MoPt3 (R-3m) by MACE-MPA-0 (machine-learned potential) -> mean atomic volume 16 Å³ per atom
rock-salt cadmium selenide by PBEsol -> mean atomic volume 22 Å³ per atom; vs experimental value: CdSe (P63mc): volume 28.05 Å³/atom (diffraction)